Co₃FeNi₃Pt (P4̄m2, #115) (uniaxial [001] strain of +0.8%) was studied in EAM (force field), where its mean atomic volume equals 11.4 Å3/atom.

BInNP (P3m1, #156) (at p = 4 GPa) was studied in PBE+D3, where its mean atomic volume equals 13.6 Å3/atom.

Within MEAM (force field), Co₂Fe₅Ni₃ (P2/m, #10) is found to have a wavenumber of the lowest-lying optical phonon at the Brillouin zone centre (negative if imaginary) of 37.75 cm⁻¹.

Within PBEsol, O₅VW (I4mm, #107) (remark: doubtful: it includes the strain energy of another functional's geometry) is found to have a ΔE_f of -2.08 eV/atom.

Au₄V (I4/m, #87) (ε_biax = -2.4% in the (110) plane) was studied in PBE, where its electronic density of states near the Fermi level (within about 0.2 eV) equals 0.890 states/eV per atom, its DOS spin polarization near E_F equals 67.50 %, its maximum local spin moment equals 1.826 Bohr magnetons and its direction-averaged in-plane stress σ_ip (positive for tension) equals -3.520 GPa. Measurements on unstrained Au4V (I4/m) find an ordered moment of 1 μB (for V, pulsed-field magnetization).

Within MS2, a 2D slab of molybdenum ditelluride (MoTe₂) (under an in-plane biaxial strain of -0.5%) is found to have an orientationally averaged effective hole mass (harmonic average) of 0.702 m0, a total energy per atom referenced to zero strain of 0.641 meV per atom and a mean in-plane 2D stress (positive = tensile) of -0.575 N/m.

Within optB86b-vdW, MoNTi (Imma, #74) is found to have a calculated band gap of 0.00 eV.

Within LDA, CrI₂P₂W (P6̄m2, #187) (at the lattice parameters of WMoP₂I₂) (remark: doubtful) is found to have an electronic density of states near the Fermi level (within about 0.2 eV) of 0.705 states/eV per atom.